Q: What does DFT-PBE give for ordered PbZr0.5Ti0.5O3 [Pmm2] (remark: doubtful)?
A: The mh* (harmonic average over directions) is 0.577 m0.

Q: What does PET-OMat-S (machine-learned potential) give for MgCd2SnS4 [P3m1]?
A: The atomic volume is 27.2 Å^3/atom.

Task: estimate the DFT-PBE result for CaHfMoO6 [F-43m].
Answer: ΔEf -2.70 eV per atom

Q: What does WC give for Zn6S5Se [P3m1]?
A: The calculated Eg^dir is 1.537 eV.

Q: What does PW91 give for WNbS2Se2 [P3m1]?
A: The calculated bandgap energy is 0.00 eV.

Q: What does PBE+D3(BJ) give for Cu2SbBr [P3m1]?
A: The lattice constant a is 4.007 Å, the lattice parameter c is 20.13 Å, the ρ is 5.851 g/cc, the average nearest-neighbor distance ⟨dNN⟩ is 2.458 Å, the minimum first-shell distance around Cu is 2.380 Å and the distance from copper to the furthest atom in its first coordination sphere is 2.976 Å.

Task: estimate the DFT-PBEsol result for ordered Rb0.25Cs0.75Br0.25I0.25Cl0.5 [P4/mmm].
Answer: atomic volume 45.3 Å^3/atom

Task: estimate the PBE+D3(BJ) result for Hf2ZrTaSe8 [P2/m] (+0.5% uniaxial strain along [010]).
Answer: calculated bandgap energy 0.00 eV

Q: What does DFT (LDA) give for ordered PbS0.2Se0.2Te0.6 [I4mm] (remark: doubtful: the gap is so narrow that the bands may be inverted)?
A: The mh* (harmonic average over directions) is 0.110 m0.

Task: estimate the DFT-PBEsol result for CrNbMo2C2 [P3m1] (on the lattice of TaNbMo2C2).
Answer: average nearest-neighbor distance ⟨dNN⟩ 2.101 Å and average distance from the Cr site to its 3 nearest neighbors 2.024 Å

Task: estimate the DFT (r2SCAN) result for hexagonal potassium antimonide (at 4.5 GPa).
Answer: atomic volume 34.7 Å^3/atom
Measurements on K3Sb (P63/mmc) at ambient pressure find a volume of 42.02 Å³/atom (diffraction).

Task: estimate the DFT-PBE result for a freestanding sheet of TiSn2S6.
Answer: ionization energy 6.46 eV